| compound | space group | case | functional | remark | result | observed |
|---|---|---|---|---|---|---|
| triclinic Gd4Zr3O12 | P1, no. 1 | - | r²SCAN and HSE06 | - | largest shear thickness coupling k2 2.6 %; largest clamped film e31f 0.80 C/m²; largest harvesting figure 3.1 GPa | - |
| BaMnSn2Se4 | Cmcm | - | r²SCAN+rVV10 and PBEsol+U | has imaginary modes | electronic permittivity 12.7; refractive index 3.56; birefringence 0.222; reflectance below the gap 0.316; electronic polarisability 43.0 Å³ per formula unit; highest polar longitudinal frequency 241 cm-1 | - |
| triclinic Ti4SnO10 | P-1, no. 2 | - | HSE06 | - | electronic permittivity 5.42; refractive index 2.33; birefringence 0.208; reflectance below the gap 0.159; electronic polarisability 23.0 Å³ per formula unit | - |
| rhombohedral Sr6HoSc(BO3)6 | R-3, no. 148 | - | r2SCAN | - | strongest infrared line 1195 cm-1; strongest infrared line's intensity 7419 km/mol; total infrared intensity 24728 km/mol; highest polar longitudinal frequency 1355 cm-1 | - |
| rhombohedral Ba4PtO6 | R-3c, no. 167 | holes | HSE06 + SOC | - | highest power factor over relaxation time (300 K) 4.2 ×10¹⁰ W/(m K² s); highest power factor over relaxation time (600 K) 6.2 ×10¹⁰ W/(m K² s); highest power factor over relaxation time (900 K) 7.4 ×10¹⁰ W/(m K² s) | - |
| rhombohedral Cm6HfO12 | R-3, no. 148 | temp. 300 K | r2SCAN | - | lattice thermal conductivity within one 100 nm grain (a) 3.2 W/(m K); lattice thermal conductivity within one 100 nm grain (b) 3.2 W/(m K); lattice thermal conductivity within one 100 nm grain (c) 3.4 W/(m K) | - |
| monoclinic MnAsS4 | C2/m, no. 12 | temp. 300 K | r²SCAN+rVV10 | - | median speed (heat carriers along the worst direction) 1.7 km/s; median lifetime (heat carriers along the worst direction) 62 ps | - |
| α-Al2O3 | R-3c | - | r2SCAN | - | rms displacement along one axis at 0 K (Al) 0.041 Å; rms displacement along one axis at 0 K (O) 0.047 Å | - |
| pyroxene-type BiGaO3 | - | temp. 600 K | r2SCAN | - | frequency below which heat is carried (50%) 52 cm-1; frequency below which heat is carried (90%) 354 cm-1 | - |
| cubic PtSbS | P2_13, no. 198 | - | r2SCAN | - | zero point swelling 0.35 % of volume; volume at 300 K 20.47 Å³/atom; density at 300 K 9.43 g/cm³; static bulk modulus 110 GPa; bulk modulus at 0 K 108 GPa; bulk modulus at 300 K 106 GPa | - |
| trigonal BaZrV2O8 | P-3m1, no. 164 | electron carriers | HSE06 + SOC | - | Seebeck coefficient at 900 K (doping 1e+18 per cm³) -738 μV/K; Seebeck coefficient at 900 K (doping 1e+19 per cm³) -540 μV/K; Seebeck coefficient at 900 K (doping 1e+20 per cm³) -343 μV/K; Seebeck coefficient at 900 K (doping 1e+21 per cm³) -159 μV/K | - |
| monoclinic Ca(NH2)2 (calcium diamide) | P2_1/c, no. 14 | electron carriers | HSE06 + SOC | - | Seebeck coefficient at 600 K (doping 1e+18 per cm³) -487 μV/K; Seebeck coefficient at 600 K (doping 1e+19 per cm³) -292 μV/K; Seebeck coefficient at 600 K (doping 1e+20 per cm³) -120 μV/K | - |
| hexagonal EuCu5 | P6/mmm, no. 191 | - | PBEsol | - | phonon-limited resistivity at 300 K 11 μΩ cm | resistivity = 10 μΩ cm (single crystal, along c, 295 K, current along [0001]) |
| LiSi2N3 | Cmc21 | at 600 K | r2SCAN | - | frequency below which heat is carried (50%) 153 cm-1; frequency below which heat is carried (90%) 332 cm-1 | - |
| tetragonal Ta5Ni4P4 | I4/m, no. 87 | - | r2SCAN | without LO-TO splitting | highest zone-center phonon frequency 419 cm-1 | - |
| PON | I212121 | holes | r²SCAN + SOC | - | Seebeck coefficient at 300 K (doping 1e+18 per cm³) 592 μV/K; Seebeck coefficient at 300 K (doping 1e+19 per cm³) 395 μV/K; Seebeck coefficient at 300 K (doping 1e+20 per cm³) 205 μV/K; Seebeck coefficient at 300 K (doping 1e+21 per cm³) 67 μV/K | - |